DFT results

compound; symmetry; system; method; remark; result; measured
monoclinic MoVPt2S8; P2, no. 3; using the MoVPt2Se8 cell parameters; r²SCAN+rVV10; -; "mean NN distance 2.350 Å; average distance from the S site to its 3 nearest neighbors 2.442 Å"; -
anatase TiO2; I41/amd, no. 141; (001)-plane biaxial strain: -2%; PET-OMat-S (machine-learned potential); -; cell volume per atom 11.6 Å³ per atom; unstrained TiO2 (I41/amd): volume 11.36 Å³/atom (diffraction)
trigonal Pb2Cd3SnS6; P3m1, no. 156; -; PET-OMat-S (machine-learned potential); -; E_form -0.49 eV per atom; -
GaAlPAs; Pmm2; -3% biaxial strain in the (001) plane, other dimensions held; evGW@r²SCAN; -; calculated minimum direct band gap 2.281 eV; -
trigonal Sn6Ge5Si5; P3m1, no. 156; -; GFN1-xTB (tight binding); -; "single-crystal elastic constant C44 20.72 GPa; VRH Poisson's ratio 0.337; empirically estimated Vickers hardness 3.411 GPa; longitudinal sound velocity vl (polycrystalline) 4.383 km s⁻¹; S-wave velocity of the polycrystalline material 2.172 km s⁻¹; Debye temperature derived from elastic moduli 243.9 K"; -
InAl4PSb4; I-4; at 1 GPa; PET-OMat-S (machine-learned potential); -; "single-crystal elastic constant C44 36.94 GPa; VRH Poisson's ratio 0.284; longitudinal sound velocity vl (polycrystalline) 4.657 km s⁻¹; S-wave velocity of the polycrystalline material 2.556 km s⁻¹; Debye temperature derived from elastic moduli 277.9 K"; -
orthorhombic Ta4ReWMnFe; Pmm2, no. 25; -; PET-OMat-S (machine-learned potential); -; lowest optical phonon frequency at Γ (imaginary shown as negative) 59.88 1/cm; -
trigonal Hf2MoSiC4; P3m1, no. 156; -; vdW-DF3-opt2; -; E_form 0.01 eV per atom; -
monoclinic GaBr2; C2/m, no. 12; P = 6 GPa; r²SCAN+rVV10; -; effective mass of electrons 0.33 m₀; -
cubic MnHg3Se4; P-43m, no. 215; (111)-plane biaxial strain: -0.5%; DFT-HSE06; -; largest atomic spin magnetic moment 4.437 μB; -
triclinic InAl2B2As5; P1, no. 1; P1 configuration, 63% heteroatomic pairs; DFT-PBEsol; -; "harmonic mean of the directional hole effective masses 0.392 m₀; energy relative to the Cm ordering with 37% unlike pairs -20.28 meV per atom"; -
trigonal Pd9SnPb2; P-3m1, no. 164; -; r²SCAN+rVV10; doubtful: it includes the strain energy of another functional's geometry; E_form -0.41 eV per atom; -
rhombohedral Ba2N; R-3m, no. 166; -; DFT-r2SCAN; doubtful: it includes the strain energy of another functional's geometry; E_form -0.59 eV per atom; -
γ-Cu3Sn; Fm-3m, no. 225; -; TM; -; calculated electronic band gap 0.00 eV; Cu3Sn (Cmcm): band gap 0 eV (metallic, no gap)
triclinic FeRh2S4; P-1, no. 2; +2% axial strain in the [001] direction; PBEsol+DMFT; -; "largest screened d-shell local moment in the paramagnetic phase 0.901 μB; maximum equal-time d-shell moment 1.782 μB; QP mass enhancement 2.128"; -
triclinic C4H5N3O5; P-1, no. 2; P = 3 GPa; HSE06+D3(BJ); -; calculated electronic band gap 3.43 eV; -